Q: What does DFT-PBE give for PbZnTe₂ in R3m, no. 160?
A: The hole mass (harmonic mean over directions) is 0.391 m_e.

Q: What does PBE+D3(BJ) give for AlB₇N₈ in Cm, no. 8?
A: The lattice constant a is 14.20 Å, the lattice constant b is 2.566 Å, the lattice constant c is 8.843 Å, the density is 2.340 g/cm³, the mean distance to the nearest neighbour is 1.462 Å and the β of the conventional cell is 109.0 °.

Task: estimate the PBE0 result for GeSi₂O₆ in C2, no. 5 (-0.8% strain applied along the [001] axis).
Answer: theoretical smallest direct gap 7.420 eV

Task: estimate the PBE+U result for TbCo4Ni3O12 in Im-3.
Answer: volume 9.6 Å³/atom

Task: estimate the DFT-PBEsol result for ordered MnSe₀.₅Te₀.₅ in P3m1, no. 156 (remark: not the ground state; doubtful).
Answer: density of states within about 0.2 eV of the Fermi level 0.222 states/eV per atom and spin polarisation near the Fermi level -40.52 %

Q: What does DFT-r2SCAN give for ordered In₁.₅Al₀.₅NSb in Cmm2, no. 35 (pressurized to 2 GPa)?
A: The longest distance from N to its first shell of neighbours is 1.846 Å and the change in volume is -2.665 %.

Task: estimate the PET-OMat-S (machine-learned potential) result for LuSmTe2 in R-3m.
Answer: formation energy -1.26 eV/atom

Q: What does r2SCAN+D3(BJ) give for Cu₂SeBr₂ in Pmmm, no. 47 (pressurized to 1 GPa)?
A: The lattice constant a is 3.685 Å, the lattice constant b is 3.632 Å, the lattice constant c is 9.237 Å, the density is 4.914 g/cm³, the mean distance to the nearest neighbour is 2.341 Å and the shortest distance from Se to its first shell of neighbours is 2.358 Å.

Q: What does DFT-PBE give for gold?
A: The density is 17.98 g/cm³ and the lattice constant a is 4.175 Å.
In the lab, it shows a density of 19280 kg/m³ (bulk) and a = 4.08 Å (fcc).

Q: What does DFT-PBE give for ordered ZnSe₀.₅S₀.₅ in P3m1, no. 156 (+2% strain applied along the [112̄0] axis)?
A: The theoretical smallest direct gap is 1.489 eV.

Task: estimate the DFT-PBEsol result for Ta2Nb2AsP3 in Pmm2 (+1.2% uniaxial strain along [100]).
Answer: volume 16.0 Å³/atom

Q: What does DFT-PBE give for ordered Ga₀.₅Al₀.₅P₀.₅Sb₀.₅ in Pmm2, no. 25?
A: The volume is 25.2 Å³/atom.

Task: estimate the MACE-MPA-0 (machine-learned potential) result for Sn2GeSi in P21/m.
Answer: bulk modulus 52 GPa

Q: What does DFT-PBE give for Zr₂Mo₂InTe₈ in Imm2, no. 44 (-0.5% isotropic strain within the (001) plane)?
A: The volume is 28.9 Å³/atom.

Q: What does HSEsol give for ordered In₀.₅Ga₀.₅S₀.₁₂₅Se₀.₈₇₅ in Pm, no. 6?
A: The theoretical smallest direct gap is 1.168 eV.

Task: estimate the DFT-PBEsol result for YBa₂Cu₃O₇ in Pmmm, no. 47.
Answer: longest distance from Y to its first shell of neighbours 2.387 Å

Task: estimate the DFT-PBEsol result for a 2D sheet of InSbTe₃ (biaxial in-plane strain ε = +3.2%) (remark: doubtful).
Answer: electron affinity 5.00 eV

Q: What does HSE06@PBE give for HfWO₅ in Pmn2₁, no. 31 (-1.2% strain applied along the [100] axis)?
A: The theoretical smallest direct gap is 2.619 eV.

Q: What does r2SCAN+rVV10 give for Ti₂ZnSn in Pmmm, no. 47?
A: The formation energy is -0.30 eV/atom.

Q: What does DFT-r2SCAN give for IrPt₃Si₄ in Pm, no. 6?
A: The volume is 14.8 Å³/atom.

Task: estimate the DFT-PBE result for Lu₁₂Fe₂Pb₃ in I4/mmm, no. 139.
Answer: largest spin moment on one atom 0.860 μB

Q: What does DFT-PBEsol give for FeCoB₂ in I4̄m2, no. 119?
A: The formation energy is -0.45 eV/atom.

Q: What does DFT-PBE give for ordered Na₁.₅Li₁.₅Bi in P3m1, no. 156?
A: The volume is 26.5 Å³/atom.

Q: What does DFT-PBE give for Ba₃TaTi₂O₉ in P4/mmm, no. 123 (uniaxial [100] strain of -4.5%, laterally clamped)?
A: The largest spin moment on one atom is 0.000 μB, the energy relative to the unstrained cell is 30.70 meV/atom and the uniaxial stress, positive in tension is -17.06 GPa.

Q: What does DFT-PBE give for B₂Al₂N₃P in Pmm2, no. 25?
A: The density of states within about 0.2 eV of the Fermi level is 0.171 states/eV per atom.

Task: estimate the DFT-PBE result for ordered BaZr₀.₅Ti₀.₅O₃ in I4mm, no. 107 (at the lattice parameters of Pb₂ZrTiO₆).
Answer: lowest optical phonon at the zone centre (negative if imaginary) 81.80 cm⁻¹, mean electronic relative permittivity 5.283, long-wavelength refractive index (mean over directions) 2.299 and birefringence (extraordinary less ordinary index) -0.105

Task: estimate the DFT-PBEsol result for CdZnS2 in P3m1.
Answer: hole mass (harmonic mean over directions) 0.423 m_e

Q: What does DFT-PBE give for M'-lutetium tantalate in P2/c, no. 13?
A: The theoretical smallest direct gap is 4.380 eV.

Q: What does PBE0@PBE give for defect chalcopyrite mercury gallium selenide in I4̄, no. 82?
A: The theoretical smallest direct gap is 2.447 eV.
In the lab, HgGa2Se4 (I-4) shows a smallest direct gap of 1.95 eV (thiogallate, 300 K, optical).

Task: estimate the DFT-PBEsol result for MnFePdPt in Pmm2, no. 25 (remark: not the ground state).
Answer: net magnetic moment 1.82 μB/atom

Task: estimate the DFT-PBEsol result for NdMo₆Te₈ in R3̄, no. 148.
Answer: density of states within about 0.4 eV of the Fermi level 0.663 states/eV per atom, spin polarisation near the Fermi level 50.47 % and largest spin moment on one atom 3.158 μB

Task: estimate the Stillinger-Weber (force field) result for greenockite (cadmium sulfide) (+1% strain applied along the [112̄0] axis).
Answer: volume 25.0 Å³/atom
When unstrained CdS (P63mc) is measured, the volume is 25.12 Å³/atom (diffraction).